First-principles data

We ran LDA on hexagonal Ag1 Bi1 Eu1 (#194) and found that its computed band gap is 0.0 eV. When tetragonal C1 Ge2 Sn3 (#119) (ε<sub>biax</sub> = +2.25% in the (001) plane) is calculated with PBE, the a-axis length is 4.204 angstrom, the lattice parameter c is 17.34 angstrom, the calculated density is 5.565 g cm⁻³, the mean NN distance is 2.513 angstrom, the d<sub>min</sub>(Ge–first shell) is 2.642 angstrom and the distance from Ge to its farthest first-shell neighbor is 2.648 angstrom. When rhombohedral Ag2 Au1 Lu4 Pt1 (#166) is calculated with PET-OMAD-S (machine-learned potential), the cell volume per atom is 21 A^3/atom. When hexagonal B1 N1 (#194) is calculated with GW (G0W0 from PBEsol), the computed band gap is 5.2 eV. When it is measured, the band gap is 5.9 eV (hexagonal, direct). We ran rigid-ion Morse (force field) on SrTiO3 (P4/mbm) (+0.8% biaxial strain in the (110) plane) and found that its strain energy is 1.192 meV/atom and its ⟨σ<sub>∥</sub>⟩ (tension positive) is 1.964 GPa. When orthorhombic C4 Mo3 W1 (#25) is calculated with r2SCAN, the N(E) within ~0.2 eV of E<sub>F</sub> is 0.188 states/eV per atom. When monoclinic S1 Te7 W4 (#6) is calculated with LDA, the computed E<sub>g</sub>^dir is 0.709 eV. We ran PBE on rhombohedral Li1 Na1 O6 Ta2 (#146) (-1.5% strain applied along the [11-20] axis) and found that its lattice parameter c is 13.95 angstrom, its calculated density is 6.994 g cm⁻³, its mean NN distance is 1.991 angstrom, its d<sub>min</sub>(O–first shell) is 1.922 angstrom, its distance from O to its farthest first-shell neighbor is 2.303 angstrom and its ⟨ε<sub>⊥</sub>⟩ is 0.309 %. When K2NiF4 (I4/mmm) is calculated with PBE (remark: not the ground state), the magnetic moment is 0.3 μ_B/atom. We ran PBEsol on orthorhombic O2 Si1 (#46) and found that its distance from O to its farthest first-shell neighbor is 1.624 angstrom. When CsRbPtI6 (F-43m) (-0.8% biaxial strain in the (111) plane) is calculated with LDA, the computed E<sub>g</sub>^dir is 0.354 eV. When hexagonal Ni1 P1 (#194) is calculated with PBE, the calculated density is 5.915 g cm⁻³, the mean NN distance is 2.336 angstrom, the a-axis length is 3.445 angstrom, the lattice parameter c is 4.898 angstrom and the average distance from the P site to its 6 nearest neighbors is 2.336 angstrom. When hexagonal O6 S1 W1 (#191) is calculated with LDA, the ΔE<sub>f</sub> is -1.4 eV atom⁻¹. When hexagonal C1 Na6 Te1 (#187) is calculated with revTPSS (remark: doubtful: it includes the strain energy of another functional's geometry), the ΔE<sub>f</sub> is 0.1 eV atom⁻¹. When Ba3Si4 (P42/mnm) is calculated with PBE+D3(BJ), the computed band gap is 0.0 eV. We ran optB86b-vdW on tetragonal Ba1 Mn1 Sb2 (#139) ([001] axis strained by +1.5%, remaining dimensions unchanged) and found that its maximum local spin moment is 3.585 μB. When Ba1 Mn1 Sb2 (I4/mmm) is measured, the ordered moment is 3.95 μB (for Mn, at 4 K, by neutron diffraction, on a single crystal). We ran PBE+D3(BJ) on monoclinic S1 Se1 Sn1 (#12) (-0.5% strain applied along the [010] axis) and found that its strain energy is 0.191 meV/atom and its longitudinal stress in uniaxial tension (+) or compression (−) is -0.507 GPa. We ran r2SCAN+rVV10+SOC on trigonal Te (P3121) (at 1.5 GPa) (remark: without LO-TO splitting) and found that its highest-frequency Γ mode without LO–TO splitting is 133 cm⁻¹. As measured, Te (P3221) at ambient pressure has a highest zone-centre phonon of 141 cm⁻¹ (Raman at room temperature). We ran MACE-MPA-0 (machine-learned potential) on tetragonal Co1 Fe1 Mn1 Pt1 (#99) and found that its arithmetic mean of the Voigt and Reuss shear moduli is 63.92 GPa, its Hill Young's modulus E<sub>H</sub> is 171.8 GPa, its C<sub>11</sub> is 265.8 GPa, its C<sub>12</sub> is 94.84 GPa, its C<sub>13</sub> is 182.2 GPa and its C<sub>33</sub> is 224.3 GPa. When monoclinic S1 Se1 Sr1 (#9) is calculated with MACE-MPA-0 (machine-learned potential), the cell volume per atom is 28 A^3/atom. When triclinic In2 N4 Sc1 Y1 (#1) is calculated with PBE, the CBM effective mass is 0.12 mₑ. We ran MACE-MPA-0 (machine-learned potential) on trigonal Mn3 Se1 Te2 (#164) and found that its arithmetic mean of the Voigt and Reuss shear moduli is 26.55 GPa, its Hill Young's modulus E<sub>H</sub> is 66.96 GPa, its C<sub>11</sub> is 80.81 GPa, its C<sub>12</sub> is 28.31 GPa, its C<sub>13</sub> is 31.75 GPa and its C<sub>33</sub> is 75.04 GPa. We ran r2SCAN on tetragonal O5 V2 (#139) (pressurized to 2 GPa) and found that its N(E) within ~0.2 eV of E<sub>F</sub> is 0.240 states/eV per atom. We ran rev-vdW-DF2 on α-SnSe (remark: doubtful) and found that its lattice parameter c is 4.439 angstrom. Experimentally, it has a = 11.501, b = 4.153, c = 4.445 Å (orthorhombic Pnma layered, 295 K, earlier experimental crystal structure, on the paper's own axes).